Compound  Symmetry  System  Theory  Remark  Result  expt.
YZn₅  P6/mmm  -  r2SCAN  -  net spin moment 0.00 Bohr magnetons per atom  -
AgGaGeO4  R3c  -  r2SCAN  -  net spin moment 0.00 Bohr magnetons per atom  -
SrCa₃Cu  P2₁/m  -  PBEsol with the coupling to phonons  -  linear specific heat coefficient 13.42 mJ/(mol K²)  -
B1 YSe  -  -  a learned potential, Reuss's bound at 300 K, on a structure that the potential relaxed and DFT didn't  -  MLIP-predicted bulk modulus (Reuss average) at 300 K 86.7 GPa  bulk modulus = 82 GPa
SbSiTe3  R-3  -  MPB, on r2SCAN+rVV10 with the gap of HSE06  the shortest wavelength that was tried  shortest anomalous-dispersion wavelength λ_min of a waveguide 1493 nm  -
Mn₃Pd₇(401̄) surface  C2/m  -  r2SCAN  -  WF 4.41 eV  -
NaYSiO₄(010) surface  Pnma  -  r2SCAN  may be polar  surface energy 1.38 J m-2  -
ZnAl₂GeN₄  I4̄2m  -  r2SCAN+rVV10  -  crystallographic density Dx 4.77 g cm⁻³; formation energy with respect to competing phases 9 meV atom⁻¹; cohesion energy 5.08 eV/atom  -
Zn5In2S8  I-4m2  -  HSE06  -  calculated smallest direct gap 2.64 eV  Zn5In2S8 (P3m1): band gap = 2.88 eV (powder, diffuse reflectance)
ThOs₂Si₂  I4/mmm  wavelength: 800, thickness: 10  r2SCAN  -  b* color value (+ yellow, − blue) -1; chroma 3; flat-surface solar absorptance 52 %; visible light transmittance of a film 10 nm thick 34 %; width of the hyperbolic energy window 0.00 eV; absolute reflectance anisotropy between polarizations at 800 nm 29 points  -
Bi₃InTa₄O₁₆  P1  -  r2SCAN  with spin-orbit coupling  formation energy with respect to competing phases 35 meV atom⁻¹  -
Zr3Al3C  Fd-3m  -  phonons alone in r2SCAN, at 300 K  -  r2SCAN electron mean free path at 300 K, including any spin-orbit correction 1.7 nm; phonon-limited electrical resistivity at 300 K (r2SCAN, including any spin-orbit correction) 161.40 micro-ohm cm  -
double perovskite Ca₂NiWO₆  -  -  r2SCAN+U  -  elastic shear modulus 79 GPa; Young's modulus E 204 GPa  -
Pb₂In₃Cl₇(111) surface  Cmc2₁  -  r2SCAN  perhaps lowered by a distortion  surface energy 0.13 J m-2  -
NdCdGa  P63mc  -  r2SCAN  4f moments left out  net spin moment 0.00 Bohr magnetons per atom  -
CdGeO₃  C2/c  -  r2SCAN+rVV10  -  volume per atom 12.8 Å³ per atom  volume = 13.41 Å³/atom (diffraction)